Crystal	Space group	System	experiment	Method	Remark	Result
tetragonal W-Ru-Pt-Ni compound WRuPtNi	#119	-	-	PBEsol	-	bulk modulus B_0 311 GPa
cubic titanium manganese rhodium silicide (TiMnRhSi)	#216	-	-	PBEsol	-	bulk modulus B_0 242 GPa
ZnCdSn2O6	R3	-	-	r²SCAN	-	volume per atom 11.9 Å³/atom
BeCdHgSe3	Cm	-	-	HISS	-	computed smallest valence-to-conduction band gap at the same k-point 1.800 eV
BaSr2CdTe4	P2/m	-	-	r²SCAN	-	volumetric mass density 5.216 g/cc; mean NN distance 3.240 angstrom; lattice constant a 8.214 angstrom; cell length b 4.674 angstrom; cell parameter along the c axis 8.274 angstrom; ∠(a, c) of the conventional cell 110.4 degrees
tetragonal BaRh₂GeAs	#107	-	-	r2SCAN+SOC	-	density of electronic states g(E) within roughly 0.2 eV on either side of the Fermi level 0.428 states/eV per atom
rhombohedral Mg₂Cd₃S₃Se₂	#160	-	-	optB88-vdW	-	volume per atom 26.0 Å³/atom
tetragonal NaBVO₄	#82	-	-	HSE06	without LO-TO splitting	top zone-centre optical mode 989 cm-1
monoclinic HfSnS₂Se₂	#8	-	-	HISS	-	computed energy band gap 0.83 eV
TiVSi2	P2/m	-	-	PBEsol	without LO-TO splitting	top zone-centre optical mode 392 cm-1
Ir3Ga2B	Pmm2	-	-	HSE06	-	volume per atom 13.1 Å³/atom
hexagonal vanadium nitride (V₃N)	#182	-	-	PBEsol	-	volume per atom 11.2 Å³/atom
orthorhombic cesium rubidium gold iodide (Cs₂Rb₂AuI₃)	#65	-	-	r²SCAN	-	largest normal-mode wavenumber at the simulation cell's Brillouin-zone center 79.55 cm-1
KAsF4	C2	+1.5% biaxial strain in the (001) plane, other dimensions held	-	TASK	-	computed smallest valence-to-conduction band gap at the same k-point 6.351 eV
cubic Ir-Rh compound Ir₇Rh	#225	-	-	HSE06	-	computed energy band gap 0.00 eV
NiAs-type PtSn	#194	-	-	r²SCAN	without LO-TO splitting	top zone-centre optical mode 187 cm-1
CrB-type ScGa	-	-	-	PET-OMat-S (machine-learned potential)	-	frequency of the lowest Γ-point optical mode (negative values denote imaginary frequencies) 99.72 cm-1
trigonal In₂Ga₂Sb₃As	#156	-	-	LDA	-	volume per atom 29.3 Å³/atom
trigonal Ti-Nb-Au compound TiNbAu	#164	-	-	r²SCAN	-	ρ(300 K) 76.9 micro-ohm cm
Y3ScPt4	P4/mmm	-	-	HSE06	-	volume per atom 20.3 Å³/atom
tetragonal Mg₂SiO₄	#122	-	Mg2SiO4 (Pnma): volume 10.37 Å³/atom (diffraction)	PET-OMAD-S (machine-learned potential)	-	volume per atom 11.1 Å³/atom
orthorhombic vanadium molybdenum silicide (VMoSi)	#46	lattice fixed to that of TiMoSi	-	HSE06	-	density of electronic states g(E) within roughly 0.2 eV on either side of the Fermi level 0.498 states/eV per atom
monoclinic CsNaH₄N₂	#6	-	-	r²SCAN	doubtful	directionally averaged hole effective mass (harmonic mean) 1.306 m0
tetragonal W-Pd compound WPd₃	#139	+2% uniaxial deformation along [110], cell otherwise fixed	-	PET-OMAD-S (machine-learned potential)	-	frequency of the lowest Γ-point optical mode (negative values denote imaginary frequencies) 108.8 cm-1